DFT results

According to HSEsol, PtNi3Cu2 [P-3m1] has a calculated bandgap of 0.00 eV.
According to DFT-HSE06, SnMgKRbTe₄ [I222] has a calculated bandgap of 1.83 eV.
According to DFT (LDA), CdSbP [C2] (remark: doubtful: the gap is so narrow that the bands may be crossed or inverted) has a calculated bandgap of 0.06 eV.
According to DFT (LDA), pilsenite (Bi₄Te₃) has a calculated bandgap of 0.00 eV.
At the r2SCANh level, K2Rb2TeSe [Imma] shows a calculated bandgap of 2.91 eV.
At the DFT-HSE06 level, CoAu₂GeS₄ [Pmn2₁] (spins ferromagnetic) shows a calculated bandgap of 1.35 eV.
At the rev-vdW-DF2 level, InBi₃Te₆ [R3m] (remark: doubtful: the gap is so narrow that the bands may be crossed or inverted) shows a calculated bandgap of 0.02 eV.
According to HSE03, FeP (iron(III) phosphide) [I4/mmm] has a calculated bandgap of 0.00 eV.
According to v2-sregTM, CrSBr [Pmmn] (on the lattice of CrSCl) has a calculated bandgap of 0.48 eV. When unstrained CrSBr (Pmmn) is measured, the optical gap is 1.34 eV (295 K, exciton resonance from polarised reflectance).
According to DD-r2SCANH, MoV₂O₈ [Cmm2] (+1.5% uniaxial strain along [100]) has a calculated bandgap of 2.18 eV.
At the AM05 level, FeV₁₁ [Immm] shows a calculated bandgap of 0.00 eV.
At the r2SCAN+rVV10 level, SnPbS₂ [Amm2] shows a calculated bandgap of 0.75 eV. As measured, SnPbS2 (Pnma) has an optical gap of 1.05 eV.
According to DD-r2SCANH, yavapaiite-type SrGeP₂O₈ [C2/m] has a calculated bandgap of 8.55 eV.
According to DFT-r2SCAN, MgPb₄S₃Se₂ [I4mm] (+3% shear strain between [100] and [001]) (remark: doubtful: the cells may differ in a second way, such as a distortion that only some of them made, so their differences needn't come from the stated change) has a calculated bandgap of 0.94 eV.
At the DSH level, C₅H₄Br₂OS₂ [C2/c] (at 3 GPa) shows a calculated bandgap of 4.02 eV.
At the DFT-HSE06 level, Al₂PAs [Pmn2₁] (-2.4% uniaxial strain along [010]) shows a calculated bandgap of 2.18 eV.